Calculated properties

* wurtzite CdSe in P63mc: SevenNet-l3i5 (machine-learned potential) atomic volume 30.0 Å³/atom [observed: volume = 28.05 Å³/atom (diffraction)]
* AgFe3 in Pm-3m: DFT-PBEsol atomic volume 12.6 Å³/atom